CuMgO2 (No. 156) / DFT (PBEsol) / volume: 11.5 Å³/atom
TiZrSr$_{2}$O$_{6}$ (Pmm2, No. 25), at 4 gigapascals / rigid-ion Morse (force field) (remark: doubtful) / volume: 13.0 Å³/atom
1T-TaS$_{2}$ (P$\bar{3}$m1, No. 164) / DFT (LDA) / volume: 17.8 Å³/atom [measured: TaS2 (Fmm2): volume = 35.06 Å³/atom (diffraction)]
HgZn3S3Te (Cm), -1.5% uniaxial strain along [001] / MACE-MPA-0 (machine-learned potential) / volume: 23.8 Å³/atom
Cu$_{2}$Au (I4/mmm, No. 139) / DFT (PBEsol) / volume: 13.3 Å³/atom
full-Heusler AlMn$_{2}$Cr / MACE-MPA-0 (machine-learned potential) / volume: 12.0 Å³/atom
Al$_{2}$GaInN$_{4}$ (P$\bar{4}$2m, No. 111), at 2.5 gigapascals / MACE-MPA-0+D3(BJ) (machine-learned potential) / volume: 11.7 Å³/atom
NiMn$_{3}$F$_{8}$ (P2/m, No. 10) / AM05 / volume: 12.1 Å³/atom